First-principles data

Compound; Space group; System; Theory; Remark; Result; lab value
Na2Sn2Se3; I2_13, #199; -; r2SCAN; -; "density 4.50 g/cm³; energy above competing phases 42 meV/atom; cohesive energy 3.11 eV/atom"; -
Li2BaSe2; I4/mmm, #139; hydrogen at an interstitial site; the study of a defect (r²SCAN, against HSE06's band edges); -; defect's formation energy in mid-gap, under the growth that favours it 1.74 eV; -
L12 VPd3; -; -; r2SCAN; -; magnetic moment 0.00 μB per atom; -
Hf6CN5; C2/m, #12; -; r2SCAN; -; "density 13.60 g/cm³; energy above competing phases 10 meV/atom; cohesive energy 7.66 eV/atom; states at Fermi level 0.25 per eV per atom"; -
Mn2Al2As; C2/m, #12; -; r2SCAN; -; volume 15.8 Å³ per atom; -
Zn2Sn2As3N; C2; -; r²SCAN+rVV10; -; computed band gap 0.00 eV; -
GeSiO4; P3_121, #152; copper at an interstitial site; r²SCAN, against HSE06's band edges; -; "defect's donor level, below the conduction-band bottom 1.74 eV; defect's acceptor level, above the valence-band top 4.77 eV; defect's deepest level, from the nearer band edge 1.74 eV"; -
TaW; Cmmm; interstitial B; r2SCAN; -; "binding energy of one added B atom -0.53 eV; volume that one added B atom takes up 9.6 Å³; change of the cell's net moment with one B atom added 0.00 μB"; -
Sr3MgGeN4; Pnna, #52; -; the study of doping limits (r²SCAN, against HSE06's band edges); -; "n-type doping limit below the conduction-band bottom 0.33 eV; p-type doping limit above the valence-band top 0.84 eV"; -
Zn2SiS4; I-42m, #121; (101) facet; r²SCAN+rVV10; -; ionization energy 6.54 eV; -
Ba3Sn2O7; I4/mmm; -; r2SCAN; -; "electron mass in the lightest direction 0.33 mₑ; electron mass in the heaviest direction 0.61 mₑ; electrons' distance to the next band at their edge 1.90 eV; electrons' least distance to the next band, among the states near their edge 1.80 eV; distance from the electrons' edge to the other spin's 0.00 eV; hole mass in the lightest direction 2.50 mₑ"; -
YZr3N4; Pm-3m; interstitial Be; r2SCAN; -; "binding energy of one added Be atom -4.66 eV; volume that one added Be atom takes up 9.0 Å³; change of the cell's net moment with one Be atom added 0.00 μB"; -
SrAl2As2O7; R32, #155; -; r2SCAN; -; bulk modulus 72 GPa; -
Pb4GeTeS4; R3m, #160; -; r²SCAN+rVV10; -; formation energy -0.52 eV per atom; -
Ta2PdS6; C2/m, #12; -; HSE06; -; "computed least direct gap 0.66 eV; computed band gap with spin-orbit coupling 0.31 eV"; Ta2PdS6 (C2/m): band gap = 0.82 eV (nanostructure, 3 layers)
Li4C3; C2/m; -; r2SCAN; -; "shear modulus 43 GPa; Young's modulus 104 GPa"; -
Ga2GeTe; I-42d, #122; -; r²SCAN, without spin-orbit coupling, averaged at 300 K, over all directions; -; mean hole mass 0.32 mₑ; -
PdSi7O16; C2, #5; -; r²SCAN0; -; formation energy -2.58 eV per atom; -
BaZnIn; C2/m, #12; -; r2SCAN; -; bulk modulus 23 GPa; -
O3-NaTiO2; -; -; r2SCAN; the magnetic order is undecided; magnetic moment 0.00 μB per atom; -
Ru5ZnSi4; P4/mmm; -; r2SCAN; -; "shear modulus 94 GPa; Young's modulus 250 GPa"; -
Ag2HgO2; P43212; -; r2SCAN; -; "density 9.18 g/cm³; energy above competing phases -19 meV/atom; cohesive energy 2.63 eV/atom"; -
HgMnTeO6; P312, #149; -; HSE06; -; computed band gap 3.04 eV; -
Ga2SiSe; I-42d, #122; (110) facet; r²SCAN+rVV10; -; surface energy 0.84 J/m²; -
Sb2Se2S; R-3m, #166; magnesium substitutional on antimony; a hydrogen-like model (on r²SCAN+rVV10's band mass); a hydrogen-like estimate; "defect's acceptor level, above the valence-band top 0.00 eV; defect's deepest level, from the nearer band edge 0.00 eV"; -
huntite-type YGa3(BO3)4; -; -; a fit to the RPA's screening (on r²SCAN's bands); -; inverse range of the screening 1.48 Å⁻¹; -
Tl2Se2S; P2_1/c, #14; -; HSE06; -; "computed least direct gap 1.04 eV; computed band gap with spin-orbit coupling 0.87 eV"; -
Ti3Se4; P63/m; -; r²SCAN+rVV10; -; computed band gap 0.00 eV; Ti3Se4 (C2/m): band gap = 0 eV (metallic, no gap)
TiCu3; Pmmn, #59; (021) facet; r2SCAN; -; "adsorption energy of H2O by r2SCAN -1.14 eV; adsorption energy of NH3 by r2SCAN -1.44 eV; adsorption energy of H2O less that of NH3 by r2SCAN 0.301 eV"; -
CuMnCl3; Pnma, #62; -; r²SCAN+U+rVV10; -; magnetic moment 0.00 μB per atom; -
Ag3F8; P2_1/c, #14; -; r2SCAN; -; computed band gap 0.83 eV; -
FeCrTeO6; P4_2nm, #102; -; HSE06; -; "computed least direct gap 2.81 eV; computed band gap with spin-orbit coupling 2.81 eV"; -